Calculated properties

PET-MAD, by classical dynamics run on Br6CsCuZr [P1, triclinic], element: Cu, temperature: 600, vacancies: 0 (remark: an upper limit) finished: log10 of Cu's tracer diffusion coefficient (or its upper limit) at 600 K in the perfect crystal, in dynamics under a universal potential = -6.07 cm²/s, log10 of Cu's ionic conductivity (or its upper limit) at 600 K in the perfect crystal, in dynamics under a universal potential = -2.12 S/cm
r²SCAN run on BeCo2Si [Fm-3m, cubic] finished: largest atomic moment = 0.39 μB, magnetisation = 0.00 T, size of the spin polarisation at Fermi level = 0.0 %, lead of parallel spins over the best other order = -10 meV per magnetic atom
PBEsol run on SiO2: α-quartz with 3 O added, in charge state −2, structure b5348b finished: energy from the start = -0.48 eV
r²SCAN run on AuLa2Pd [Pmma, orthorhombic] finished: formation energy = -0.87 eV per atom
r²SCAN run on Ba2GaIr(11-20) [P-3m1, trigonal] finished: surface energy = 0.53 J/m²
the study of doping limits (r2SCAN, against HSE06's band edges) run on Cu3O19Ta7 [P63/m, hexagonal] finished: p-type doping limit above the valence-band top = 0.04 eV
r²SCAN run on LaCuSi [P63/mmc], (10-12) surface finished: work function = 3.34 eV
HSE06 run on monoclinic KClO3 [P21/m] finished: calculated band gap = 7.13 eV [measured: band gap = 8.0 eV (reflection and photoemission yield spectra)]